Computed values

Pd3AuBi6Sb2 (R-3), Hg dopant on an Au site (Hg_{Au}), 1/4 substitution | r2SCAN meta-GGA | lattice constant a: 9.467 Å | lattice constant c: 12.05 Å | mean distance from the doped site to its 6 nearest neighbours: 2.967 Å | change in volume per atom: 0.755 %
AgCuIn2Se4 (I-42m) | DFT (PBEsol) | lowest optical phonon at the zone centre (negative if imaginary): 38.87 cm⁻¹
Sc2TiZnN (P4/mmm), neutral N interstitial, 30-atom cell | vdW-DF3-opt2 | density of states within about 0.4 eV of the Fermi level: 0.552 states/eV per atom
MnFe3Ni (Fmm2) | r2SCAN meta-GGA | net magnetic moment: 2.31 μB per atom
Y2Ir3Ga (R-3m), Al dopant on a Ga site (Al_{Ga}), 1/4 substitution | DFT (PBEsol) | substitution energy: -0.44 eV
Pd5BiSe2, sheet | BEEF-vdW | work function: 4.96 eV
KAuGa2Te4 (I-4) | DFT (PBEsol) | formation energy: -0.29 eV per atom
NiCuAl (Cmcm), (001) face, t_film = 5.7 Å | r2SCAN meta-GGA | work function: 4.78 eV
Pb7S5SeTe (Imm2) | SCAN (remark: doubtful: it includes the strain energy of another functional's geometry) | formation energy: -0.57 eV per atom
Mg4Sn3 (Immm) | SevenNet-0 (machine-learned potential) | formation energy: -0.11 eV per atom
Mg5Al9 (R-3m), neutral Mg-on-Al antisite defect (Mg_{Al}) (site 1 of 3), 56-atom host supercell, Mg-rich regime | HSE06 hybrid DFT (remark: doubtful: it includes the strain energy of another functional's geometry) | formation energy: 0.29 eV
LaScNiS3 (P21/m), (010) surface, 5.6 Å film | DFT (PBEsol) | surface energy: 1.13 J/m²
Y4PdS2 (Cmcm) | r2SCAN meta-GGA | lattice constant a: 3.826 Å | lattice constant b: 12.76 Å | lattice constant c: 13.69 Å
SrMgAl4 (P6/mmm) | WC | density of states within about 0.4 eV of the Fermi level: 0.488 states/eV per atom
Hf3Zr3TaN8 (R-3m), neutral Ta-on-Hf antisite defect (Ta_{Hf}), 30-atom simulation cell | HSE06 hybrid DFT | density of states within about 0.4 eV of the Fermi level: 0.250 states/eV per atom
magnesium boron nitride (Mg3BN3) (P4/mmm), (110) face, t_film = 6.5 Å | HSE06 hybrid DFT | calculated band gap: 1.64 eV
zirconium(IV) sulfide (ZrS2), sheet | DFT (PBEsol) | ionization potential: 6.38 eV
PdZrMoSe6 (Cm) | rVV10 | volume: 22.9 Å³ per atom
InAlAsSb (Pmn21), (110) face, t_film = 7.5 Å | DFT (PBEsol) | ionization potential: 4.98 eV
Mg4Ta3MnN8 (R-3m), neutral Mn-on-Ta antisite defect (Mn_{Ta}), 32-atom simulation cell | r2SCAN meta-GGA | mean outward shift of the defect site's first shell of neighbours: 0.023 Å | largest shift of a host atom: 0.059 Å
TaCrAlC (P63mc) | PBEsol+DMFT | largest lasting moment of a d shell in the paramagnet: 0.369 μB | largest instantaneous moment of a d shell: 1.974 μB | mass enhancement of the quasiparticles: 1.239
alpha-iron disilicide, (001) face, t_film = 15.3 Å | r2SCAN+rVV10 | work function: 5.64 eV [experiment: FeSi2 (Cmce): work function 4.7 eV (film, ultraviolet photoelectron spectroscopy)]
LaScGa2 (Fm-3m), neutral H interstitial, 32-atom cell, from the pure elements | HSE06 hybrid DFT (remark: doubtful: it includes the strain energy of another functional's geometry) | formation energy: 0.19 eV
Cs2IrCl4Br2 (I4/mmm), (100) face, t_film = 3.7 Å | r2SCAN meta-GGA | ionization potential: 6.11 eV